Computed values

a GaAl2As3(100) slab (Imm2, orthorhombic) (film 4.0 angstroms in thickness) was studied in PBE, where its VBM depth below vacuum equals 5.5 eV.
In experiments on MgTe (P63mc), the volume is 32.42 Å³/atom (diffraction). Within PBEsol, zinc-blende MgTe is found to have a volume of 33 Å³/atom.
Au3CuIn2 (P4mm, tetragonal) was studied in PBEsol, where its minimum optical phonon frequency ω_min at the Γ point (imaginary modes negative) equals 41.70 cm^-1.
Fe substituting for Al (Fe_Al) (next to 5 Al and 6 Cu) in eta2-AlCu (1 out of 15) was studied in PBE, where its energy of substitution equals 1.2 eV.
Sb substituting for Mo in TiNb2MoN4 (P-6m2) (1 in 4) was studied in PBE, where its DOS within ~0.4 eV of EF equals 0.509 states/eV per atom.
Within PBEsol, a MnVO4(100) slab (Cmmm, orthorhombic) (film 6.3 angstroms in thickness) is found to have a DOS within ~0.2 eV of EF of 0.422 states/eV per atom, a spin polarisation near the Fermi level of -32.83 % and a max. atomic spin moment ms of 2.209 Bohr magnetons.
Within optB88-vdW, HfTiCl8 (P2, monoclinic) is found to have a VRH shear modulus G of 9.71 GPa, an E_Hill of 24.67 GPa, a highest Γ-point phonon frequency of the simulation cell of 446.2 cm^-1 and a ΔE_mix vs. P2/c HfCl4 and P2/c TiCl4 of -0.599 meV/atom.
Within PBEsol, Ta2NbWO8 (P-1) is found to have a volume of 12 Å³/atom.
Experiment gives Pd (fcc, Fm-3m) a mean surface energy of 2.1 J/m². a hcp Pd(10-10) slab (film 19.2 angstroms in thickness) was studied in r2SCAN, where its surface energy equals 1.6 J/m^2.
NbSSe (P6_3mc, hexagonal) was studied in PBE+D3(BJ), where its volume equals 20 Å³/atom.
Within WC, a HfZr3(0001) slab (P6_3/mmc, hexagonal) (film 10.2 angstroms in thickness) is found to have a DOS within ~0.2 eV of EF of 1.456 states/eV per atom.
Experimentally, CdZn3O4 (alloy, P63mc) has a band gap of 2.46 eV (film, near-band-edge luminescence). Within PBE, CdZn3O4 (Amm2, orthorhombic) is found to have a theoretical energy gap of 0.3 eV.
B substituting for C (B_C) (site 2 of 3) in Hf2Ti2C3N (R3m, rhombohedral) (16.7% B substitution) was studied in r2SCAN, where its DOS within ~0.4 eV of EF equals 0.208 states/eV per atom.
A neutral Bi-on-Te antisite defect (Bi_Te) (next to 3 Bi) in MnBi2Te4 (R-3m, rhombohedral) (28-atom simulation cell) was studied in PBE+D3(BJ) (remark: doubtful: the moment doesn't fit the electron count, so bands are partly filled on this k-mesh), where its net spin magnetic moment per cell equals 19.22 Bohr magnetons and its max. atomic spin moment ms equals 4.035 Bohr magnetons.
Experiment gives undoped MgGeO3 (Pbca) an optical gap of 5.68 eV (polycrystal, 295 K, diffuse reflectance). A neutral vacancy on the Mg sublattice (V_Mg) in MgGeO3 ilmenite (40-atom simulation cell) was studied in PW91, where its theoretical width of the largest electronic gap close to EF equals 3.792 eV and its theoretical occupied-unoccupied gap equals 0.018 eV.
A neutral vacancy on the W sublattice (V_W) (8-fold site) in W5Ge3 (P6_3/mcm, hexagonal) (32-atom simulation cell) was studied in LDA, where its DOS within ~0.4 eV of EF equals 0.659 states/eV per atom.
A neutral Al-on-In antisite defect (Al_In) in InAl3O6 (R3, rhombohedral) (40-atom simulation cell) was studied in PBEsol, where its theoretical width of the largest electronic gap close to EF equals 3.875 eV and its theoretical occupied-unoccupied gap equals 3.875 eV.
A 2D sheet of Zr3SnS8 (P-3m1, trigonal) (3-layer-thick film) was studied in optB86b-vdW (remark: doubtful), where its DOS within ~0.2 eV of EF equals 0.084 states/eV per atom.
Within PBEsol, the (0001) facet of geikielite (MgTiO3) (R-3, rhombohedral) (film 18.5 angstroms in thickness) is found to have a VBM depth below vacuum of 5.9 eV.
Within vdW-DF, HfZrCN (P3m1, trigonal) is found to have a DOS within ~0.4 eV of EF of 0.317 states/eV per atom.
Measurements on MnBi2Se4 (C2/m) find an ordered moment of 3.45 μB (single crystal, for Mn, 4.2 K, single-crystal neutron diffraction). Within PBE, MnBi2Se4 (P-1, triclinic) (remark: not the ground state) is found to have a max. atomic spin moment ms of 4.617 Bohr magnetons.
Within PBE, a LiMg2Pt(110) slab (Fm-3m, cubic) (film 4.5 angstroms in thickness) is found to have a DOS within ~0.2 eV of EF of 0.546 states/eV per atom.
A 2D sheet of VCrBr3Cl3 was studied in MS2 (remark: doubtful), where its VBM depth below vacuum equals 6.6 eV.
Within PBEsol, a neutral vacancy on the Al sublattice (V_Al) in CuAlTi2O6 (R3, rhombohedral) (40-atom supercell, referenced to the pure elements) is found to have a defect formation energy of 6.4 eV.
In the lab, FeCl2 (R-3m) shows a saturation moment per atom of 1.467 μB (single crystal, in a saturating field, 4.2 K, saturation magnetisation above the metamagnetic transition). 1T-FeCl2 (P-3m1) was studied in PW91, where its net magnetization equals 1.3 μ_B/atom.
Within PBE, a Ti2GaSi(010) slab (Pmc2_1, orthorhombic) (film 10.2 angstroms in thickness) is found to have a surface energy of 2.1 J/m^2.
A sheet of GeBi2Te4 (R-3m) (2 layers) was studied in rev-vdW-DF2, where its mean nearest-neighbour distance equals 3.042 angstrom, its vertical distance between the top and bottom atoms equals 24.90 angstrom and its mean interlayer distance equals 13.86 angstrom.
Cr2PAs (Pmn2_1, orthorhombic) was studied in PBE (remark: doubtful: it includes the strain energy of another functional's geometry), where its enthalpy of formation equals -0.3 eV/atom.
Within r2SCAN, a neutral vacancy on the Ge sublattice (V_Ge) (site 1 of 2) in Ti8Si5Ge3 (P2/m, monoclinic) (32-atom supercell, referenced to the pure elements) is found to have a defect formation energy of 1.8 eV.
Within PBE, a film with its surfaces parallel to the (111) planes of Sc3Al (thickness t ≈ 10 Å) is found to have an E_vac − EF of 3.8 eV.
Within PBEsol, MgCd3SSe3 (R3m) is found to have a length of lattice vector a of 4.235 angstrom, a cell parameter along the c axis of 41.45 angstrom, a density ρ of 4.879 g/cm³, a mean nearest-neighbour distance of 2.571 angstrom and a shortest nearest-neighbor distance of 2.527 angstrom.
Within HSE06+D3(BJ), a 2D sheet of 6H-CdI2 (P-3m1, trigonal) (2-layer-thick film) is found to have a VBM depth below vacuum of 6.9 eV.